Simulation summary

## KSbSe2 in P-1
r2SCAN+D3 results
lattice parameter a: 6.433 Å
cell parameter along the b axis: 6.436 Å
lattice parameter c: 12.410 Å
angle between the b and c axes: 99.37 °
lattice parameter β: 99.01 °
angle between the a and b axes: 103.35 °

## rock-salt KI
PBE+D3 results
compression modulus: 13 GPa
measured: bulk modulus = 11.7 GPa (rocksalt, 293 K)

## vacancy-ordered double perovskite Cs2TeBr6
HSE06+D3 results
calculated minimum vertical gap between the valence and conduction bands: 2.83 eV

## Ruddlesden-Popper Sr2TiO4 in I4/mmm
r2SCAN+rVV10 results
atomic volume: 13.5 Å³/atom
measured: volume = 13.58 Å³/atom (diffraction)

## chalcopyrite CdGeP2 in I-42d
DFT (PBE) results
remark: of the electrons alone, at long wavelengths
index of refraction (n): 3.60
optical anisotropy Δn: 0.0718
measured: refractive index = 3.15 (chalcopyrite, at 10600 nm), size of the birefringence = 0.0551 (at 850 nm, optically positive, prism)

## Tl3AsSe3 in R3m
revPBE+D3 results
calculated minimum vertical gap between the valence and conduction bands: 0.46 eV
measured: band gap = 1.3 eV

## RbCu2VS4 in Ama2, at the r2SCAN geometry
LC-ωPBE results
calculated electronic band gap: 6.87 eV
measured: band gap = 1.45 eV (optical measurement)

## Co2Al5 in P63/mmc
BEEF-vdW results
net magnetic moment μ: 0.00 Bohr magnetons per atom

## BaCuSeF in P4/nmm
revPBE results
calculated minimum vertical gap between the valence and conduction bands: 1.39 eV
measured: band gap = 3.0 eV (298 K, bulk sample, undoped)

## LuCo3 in R-3m
HSE06+D3 results
atomic volume: 14.4 Å³/atom

## Cs3Nb2AsSe11 in Cc
DFT (r2SCAN) results
formation energy per atom: -0.91 eV per atom

## Tb3Fe5O12 garnet
PBE+U results
compression modulus: 148 GPa